{"formula": "Na2TaNbO6", "sg": "Pmm2", "case": "superlattice period 1 + 1", "xc": "rSCAN", "electron effective mass [electron masses]": 0.47}
{"formula": "Hf2Co4SiGe", "sg": "P4/mmm", "case": "superlattice period 1 + 1", "xc": "MACE-MPA-0 (machine-learned potential)", "formation energy [eV per atom]": -0.38}
{"formula": "Zr2AlAsTe2", "sg": "P-4m2", "xc": "GGA-PBE", "density of states within about 0.4 eV of the Fermi level [states/eV per atom]": 0.220}
{"formula": "molybdenum(IV) sulfide (MoS2)", "case": "free-standing 2D crystal, bilayer, 180° twist, S on top of S", "xc": "rSCAN", "electron affinity [eV]": 4.28}
{"formula": "RuSi2", "sg": "Fm-3m", "xc": "GGA-PBE", "density of states within about 0.4 eV of the Fermi level [states/eV per atom]": 0.638}
{"formula": "Al2SbAs", "sg": "Pmc2_1", "case": "superlattice period 1 + 1", "xc": "PBE+D3(BJ)", "hole mass (harmonic mean over directions) [m_e]": 0.252}
{"formula": "BaSrNbTiO6", "sg": "P4/mmm", "case": "2 + 2 superlattice", "xc": "GGA-PBEsol", "formation energy [eV per atom]": -3.13}
{"formula": "MgCdSeS", "sg": "I2_12_12_1", "case": "superlattice period 1 + 1", "xc": "GGA-PBEsol", "mean distance from S to its 4 nearest neighbours [Å]": 2.501}
{"formula": "MnBi2Te4", "case": "free-standing 2D crystal, parallel bilayer, Te-on-Bi stacking", "xc": "PET-OMat-S+D3(BJ) (machine-learned potential)", "binding energy of the two layers [J/m²]": 0.370}
{"formula": "ZrNbTi2Ge4", "sg": "Pmmm", "case": "1 + 1 superlattice", "xc": "GGA-PBE", "density of states within about 0.4 eV of the Fermi level [states/eV per atom]": 0.553}
{"formula": "SnSSe", "case": "free-standing 2D crystal, bilayer, 180° twist, Se on top of Se", "xc": "HSEsol", "calculated band gap [eV]": 1.44}
{"formula": "gallium monoselenide (GaSe)", "case": "free-standing 2D crystal, bilayer, 180° twist, Se on top of Ga", "xc": "PBE+D3(BJ)", "ionization energy [eV]": 5.49}
{"formula": "HfZrSnSiO8", "sg": "I-4m2", "case": "superlattice period 1 + 1", "xc": "MACE-MPA-0 (machine-learned potential)", "shear modulus (Hill average) [GPa]": 59.95, "Young's modulus (Hill average) [GPa]": 163.2, "elastic constant C11 [GPa]": 311.7, "elastic constant C12 [GPa]": 92.54, "elastic constant C13 [GPa]": 139.1, "elastic constant C33 [GPa]": 432.2}
{"formula": "indium(II) sulfide (InS)", "case": "free-standing 2D crystal, parallel bilayer, S-on-In stacking", "xc": "PBE0@PBE", "electron affinity [eV]": 4.14}
{"formula": "SnS2", "case": "sheet, two layers, parallel, S over S", "xc": "HSE06+D3(BJ)", "ionization energy [eV]": 7.33}
{"formula": "CdHgS2", "sg": "P3m1", "xc": "GGA-PBEsol", "formation energy [eV per atom]": -0.43}
{"formula": "Pt2NiPdGe4", "sg": "P2_1", "case": "superlattice period 2 + 2", "xc": "SevenNet-l3i5 (machine-learned potential)", "formation energy [eV per atom]": -0.44}
{"formula": "EuCd2As2", "sg": "P-3m1", "xc": "RPBE", "remark": "doubtful", "density of states within about 0.4 eV of the Fermi level [states/eV per atom]": 0.040, "spin polarisation near the Fermi level [%]": 62.96}
{"formula": "K2CdPbPSb", "sg": "Pm", "case": "superlattice period 1 + 1", "xc": "GGA-PBE", "volume [Å³ per atom]": 36.1}
{"formula": "PbSnSeTe", "sg": "R3m", "xc": "GGA-PBE", "formation energy [eV per atom]": -0.42}
{"formula": "Bi2ScFeO6", "sg": "R3", "case": "superlattice period 2 + 2", "xc": "GGA-PBE", "largest spin moment on one atom [μB]": 3.939}
{"formula": "NbS2", "case": "sheet", "xc": "rVV10", "lattice constant a [Å]": 3.415, "mean distance to the nearest neighbour [Å]": 2.505, "height between the outermost atoms [Å]": 3.090}
{"formula": "TaMoW6", "sg": "R-3m", "case": "superlattice period 1 + 1", "xc": "PET-OMAD-S (machine-learned potential)", "bulk modulus [GPa]": 276}
{"formula": "Al2AsP", "sg": "P4/mmm", "case": "1 + 1 superlattice", "xc": "PET-OMAD-S (machine-learned potential)", "shear modulus (Hill average) [GPa]": 35.08, "Young's modulus (Hill average) [GPa]": 93.51, "Poisson's ratio (Hill average)": 0.333, "longitudinal speed of sound in a polycrystal [km/s]": 5.989, "transverse speed of sound in a polycrystal [km/s]": 2.998, "elastic Debye temperature [K]": 389.4}
{"formula": "WSeTe", "case": "free-standing 2D crystal", "xc": "HSE06@PBE", "remark": "doubtful", "ionization energy [eV]": 5.44}
{"formula": "In2Ga2P2SbAs", "sg": "Pmm2", "case": "superlattice period 1 + 1", "xc": "SCAN", "remark": "doubtful: it includes the strain energy of another functional's geometry", "formation energy [eV per atom]": -0.26}
{"formula": "TiAu", "sg": "P-6m2", "case": "superlattice period 1 + 1", "xc": "GGA-PBE", "volume [Å³ per atom]": 17.5, "measured": "TiAu (Pm-3m): volume = 17.23 Å³/atom (diffraction)"}
{"formula": "Cu2OSe", "sg": "C2", "xc": "GGA-PBEsol", "density of states within about 0.4 eV of the Fermi level [states/eV per atom]": 0.400}
{"formula": "Hf2CN", "sg": "P-6m2", "xc": "GGA-PBEsol", "formation energy [eV per atom]": -1.36}
{"formula": "Ga2AlInO6", "sg": "Cm", "case": "superlattice period 1 + 1", "xc": "SevenNet-l3i5 (machine-learned potential)", "elastic Debye temperature [K]": 494.0}
{"formula": "MoSTe", "case": "free-standing 2D crystal", "xc": "r2SCAN+D3(BJ)", "remark": "doubtful", "ionization energy [eV]": 6.04}
{"formula": "InAlPBi", "sg": "P3m1", "xc": "r²SCAN", "remark": "doubtful: it includes the strain energy of another functional's geometry", "formation energy [eV per atom]": -0.11}